DFT results

Formula, Space group, System, observed, Functional, Remark, Computed band gap [eV]
TiAgAl2(100) slab, I-4m2, 7.8 Å film, -, HSE12, -, 0.0
CaRhNiSi2(100) slab, I-4m2, 7.9 Å film, -, hybrid DFT (HSE06), -, 0.0
Zr4InGeN2, P-6m2, "(11-20) surface, 6.5 Å film", -, hybrid DFT (HSE06), -, 0.0
Ti3PdNi2, P4/mmm, -, -, hybrid DFT (HSE06), -, 0.0
La6RhSn2, P-62m, "(10-10) surface, 14.7 Å film", -, hybrid DFT (HSE06), -, 0.0
Pt3AuSb8, R-3, "(0001) surface, 7.5 Å film", -, DFT (PBEsol), -, 0.0
BaAu2GaAl, P4/nmm, "(100) surface, 9.2 Å film", -, DFT (PBEsol), -, 0.0
Ti4CoGe3(101) slab, I4/mcm, 6.6 Å film, -, HISS, -, 0.0
LaRhIn, P-62m, -, -, DFT (PBEsol), -, 0.0
BaIrIn2, Cmcm, -, -, BEEF-vdW, -, 0.0
MgTiCuIn(110) slab, P4mm, 4.3 Å film, -, hybrid DFT (HSE06), -, 0.0
LaPdPt3Al3, P2/m, -, -, DFT (r2SCAN), -, 0.0
BaAu2Ga2, I4/mmm, "(100) surface, 6.8 Å film", -, DFT (r2SCAN), -, 0.0
Sc6IrSb2, P-62m, "(10-10) surface, 6.6 Å film", -, DFT (r2SCAN), -, 0.0
Mg4NbPd5(110) slab, P4/mmm, 8.3 Å film, -, hybrid DFT (HSE06), -, 0.0
PbBi2Po4, R-3m, -, -, HISS, -, 0.4
FeIn2Se4, I-42m, "(101) surface, 5.1 Å film", -, PBEsol+DMFT, -, 0.3
Ca2LaFe3O9, P-3m1, -, -, hybrid DFT (HSE06), -, 0.0
AgCoCl3, Cmc21, "sheet, 1 layer", -, HISS, not the ground state, 4.4
Mn3P, Cmcm, -, "Mn3P (I-4): band gap = 0 eV (a metal, no gap)", hybrid DFT (HSE06), not the ground state, 0.0
BaZnIn4(110) slab, Cmcm, 4.5 Å film, -, hybrid DFT (HSE06), -, 0.0
HfNbWC3(11-20) slab, P3m1, 4.7 Å film, -, hybrid DFT (HSE06), -, 0.0
Cu2Sb-type MnAlGe, -, -, "band gap = 0 eV (metallic, no gap)", DFT (PBEsol), -, 0.0
Sr3PdSn3Bi2, P-62m, -, -, hybrid DFT (HSE06), -, 0.0
CaCoMnGe2(100) slab, I-4m2, 7.9 Å film, -, hybrid DFT (HSE06), -, 0.0
Cd2Hg3S3Se2, Imm2, -, -, r²SCAN+D3(BJ)-ATM, -, 0.2
Co2PtNi3(010) slab, Amm2, 3.9 Å film, -, optPBE-vdW, -, 0.0
Hg6As3PCl4, P1, -, -, rev-vdW-DF2, -, 0.6
HfTi2VO8, -, "(001) film, about 10 Å thick (on the ordered crystal's own axes), with Se for the outermost O", -, HISS, -, 0.0
ilmenite-type MgGeO3(10-11) slab, -, 16.4 Å film, "bulk MgGeO3 (Pbca): optical gap = 5.68 eV (polycrystal, 295 K, diffuse reflectance)", SCAN, -, 3.2
Cu2ZrS3, C2/m, -, -, DFT (LDA), -, 0.6
RhAl6Ge2(10-10) slab, P-62m, 5.8 Å film, -, hybrid DFT (HSE06), -, 0.0